the nickel silver phosphide Ni5AgP [P4/mmm] was studied in DFT-r2SCAN, where its atomic volume equals 11.9 Å3/atom. Al2In2NAs3 [Pmm2] (under uniaxial strain of -1% in the [001] direction) was studied in DFT-PBEsol, where its atomic volume equals 21.5 Å3/atom. Within HSE12, intermetallic Hf2OsIn [P4/mmm] is found to have an atomic volume of 19.8 Å3/atom. Co4AsP3Se4 [Cm] was studied in PET-MAD-S 1.6 (machine-learned potential), where its atomic volume equals 15.3 Å3/atom. Within PET-OMAD-S (machine-learned potential), HfSiC2 [P63mc] is found to have an atomic volume of 13.0 Å3/atom. Within DFT-r2SCAN, intermetallic W5RuNi2 [P-4m2] is found to have an atomic volume of 14.3 Å3/atom. CClF3 (R-13) [Cmc21] (pressurized to 4 GPa) was studied in DFT (LDA), where its atomic volume equals 11.3 Å3/atom. the ruthenium zirconium nitride RuZr5N5 [C2/m] was studied in DFT-PBEsol, where its atomic volume equals 12.5 Å3/atom. TiO2 [P41212] was studied in PET-MAD-S 1.6 (machine-learned potential), where its atomic volume equals 24.1 Å3/atom. Experiment gives TiO2 (P42/mnm) a volume of 10.39 Å³/atom (diffraction). Within rev-vdW-DF2, the niobium platinum telluride NbPtTe4 [P2/m] is found to have an atomic volume of 26.9 Å3/atom. ordered Ta1.5Nb0.5O5 [Cm] (under biaxial strain of +0.8% in the (001) plane) was studied in DFT-HSE06, where its atomic volume equals 13.9 Å3/atom. C2N2 (ethanedinitrile) [Pbca] (under biaxial strain of -2% in the (001) plane) was studied in rev-vdW-DF2, where its atomic volume equals 16.0 Å3/atom. C8H10O4 [P21] was studied in rVV10, where its atomic volume equals 8.3 Å3/atom. Measurements on it find a volume of 8.64 Å³/atom (291 K, diffraction). Within DFT-PBEsol, intermetallic Ti4FeAu3 [P4/mmm] (under biaxial strain of -0.75% in the (110) plane) is found to have an atomic volume of 15.3 Å3/atom. Within AM05, intermetallic RuAl2 [I4/mmm] is found to have an atomic volume of 13.6 Å3/atom. ReFe5Ni [R3m] was studied in DFT-PBEsol, where its atomic volume equals 11.3 Å3/atom.